## Sn2Si3C4Ge [Cm], +3% biaxial strain in the (001) plane, other dimensions held
DFT-r2SCAN results
average nearest-neighbor distance ⟨d_NN⟩: 2.046 angstrom

## monoclinic GaAlS₃ (gallium aluminum sulfide) [C2/m]
DFT-PBEsol results
volume per atom: 18.9 Å^3/atom

## rhombohedral InGaSSe [R3m], -1.6% (0001) biaxial strain
PBE+D3(BJ) results
volume per atom: 24.7 Å^3/atom

## Li2SbVO6 [R-3]
DFT (LDA) results
volume per atom: 9.5 Å^3/atom

## monoclinic Ge₃Si₃N₈ [Pm], -1% (001) biaxial strain
DFT-PBEsol results
volume per atom: 11.5 Å^3/atom

## monoclinic W₂MoSi₆ (tungsten molybdenum silicide) [C2/m], +1.5% (001) biaxial strain
DFT-PBEsol results
longest Mo bond length in the first coordination shell: 2.656 angstrom
relative change in the (001) interplanar spacing: -0.688 %

## GeTiO3 [Pm-3m]
DFT-PBE results
VRH shear modulus G: 82.74 GPa
isotropic Young's modulus in the Voigt–Reuss–Hill (VRH) scheme: 215.4 GPa
elastic constant C11: 307.2 GPa
elastic constant C12: 117.5 GPa
elastic constant C44: 75.54 GPa

## tetragonal intermetallic Zr₂PtNi [P4/mmm]
EAM (force field) results
remark: doubtful: it relaxed to a cell whose proportions differ from the given one's by over 8%
bulk modulus: 137 GPa

## tetragonal Bi₂ScAlO₆ (bismuth scandium aluminum oxide) [P4/mmm]
mBJ results
electron effective mass: 0.23 m_0

## Zn5SSe2Te2 [Imm2]
DFT-r2SCAN results
volume per atom: 24.3 Å^3/atom

## rhombohedral MgZnO₂ (magnesium zinc oxide) [R3m], +1.6% (0001) biaxial strain
PET-MAD-S 1.6 (machine-learned potential) results
volume per atom: 12.1 Å^3/atom

## W3Ti2 [Fmmm]
DFT-PBE results
near-Fermi-level density of states (DOS, window half-width ≈ 0.2 eV): 1.187 states/eV per atom

## trigonal Al₂AsP [P3m1]
DFT-PBEsol results
density: 3.057 g/cm^3
average nearest-neighbor distance ⟨d_NN⟩: 2.397 angstrom
lattice parameter a: 3.937 angstrom
cell length c: 6.468 angstrom
⟨d⟩ from the P site to its 4 NNs: 2.391 angstrom

## cubic SrTiO3 [Pm-3m], -1% biaxial strain in the (001) plane
GW (G0W0 from PBE) results
calculated electronic band gap: 3.21 eV
measured: unstrained SrTiO3 (cubic perovskite, Pm-3m): band gap 3.18 eV

## EuSn3 [P4/mmm]
DFT-r2SCAN results
volume per atom: 26.9 Å^3/atom

## tetragonal GeSnO₂ [P4mm]
rev-vdW-DF2 results
remark: doubtful
hole effective mass m_h* harmonically averaged over directions: 1.181 m_0

## V5MoN6 [P-6m2], on the lattice of Nb5MoN6
DFT-PBE results
calculated electronic band gap: 0.00 eV

## monoclinic YIn₃N₄ (yttrium indium nitride) [C2/m]
DFT-PBE results
volume per atom: 13.5 Å^3/atom

## MgZn5S3Se3 [Pm]
MACE-MPA-0 (machine-learned potential) results
volume per atom: 22.5 Å^3/atom

## CoCu [Cm]
PET-OMat-S (machine-learned potential) results
bulk modulus: 166 GPa

## β-GaS [P63/mmc], +1.5% uniaxial strain along [1-100]
PBE+D3(BJ) results
lattice parameter a: 3.624 angstrom
cell length c: 15.37 angstrom
density: 3.902 g/cm^3
average nearest-neighbor distance ⟨d_NN⟩: 2.343 angstrom
d_min(S–first shell): 2.343 angstrom
longest S bond length in the first coordination shell: 2.353 angstrom
measured: unstrained GaS (hexagonal (lamellar), P63/mmc): density 3.86 g/cm³; unstrained GaS (hexagonal, layered, P63/mmc): a = 3.59, c = 15.49 Å

## Y6ScAlN8 [C2/m]
PET-OMAD-S (machine-learned potential) results
volume per atom: 13.2 Å^3/atom

## rhombohedral TiTaCSi [R3m]
DFT-PBE results
near-Fermi-level density of states (DOS, window half-width ≈ 0.2 eV): 0.589 states/eV per atom
Fermi-surface average of v_F: 4.356 10⁵ m/s

## cubic calcium fluoride
DFT-PBEsol results
volume per atom: 13.3 Å^3/atom
measured: volume 13.59 Å³/atom (diffraction)

## rhombohedral WReS₄ (tungsten rhenium sulfide) [R3m], under an applied pressure of 1.5 GPa
PBE+D3(BJ) results
volume per atom: 16.8 Å^3/atom

## trigonal Sr₃ZrTi₂O₉ (strontium zirconium titanium oxide) [P3̄m1]
WC results
volume per atom: 12.6 Å^3/atom

## monoclinic Ga₅PAs₄ [Cm]
PET-OMat-S+D3(BJ) (machine-learned potential) results
bulk modulus: 68 GPa

## monoclinic Hg₂P₃Cl [C2/c], uniaxial [100] strain of -0.8%
DFT-PBEsol results
longest Hg bond length in the first coordination shell: 2.463 angstrom
⟨ε_⊥⟩: 0.323 %

## monoclinic LaYRu₄Sb₄ (lanthanum yttrium ruthenium antimonide) [C2/m]
DFT-PBE results
enthalpy of formation: -0.44 eV per atom

## CdTe [P63/mmc]
SevenNet-0 (machine-learned potential) results
relative energy vs. the sphalerite-type polymorph: 198.7 meV atom⁻¹

## α-quartz silica [P3₂21], uniaxial [0001] strain of -3.6%
non-SCC DFTB (tight binding) results
strain energy per atom: 3.577 meV atom⁻¹
uniaxial stress (tension positive): -2.636 GPa

## trigonal tellurium
PBE+D3(BJ) results
softest optical mode frequency at q = 0 (negative if unstable): 80.93 1/cm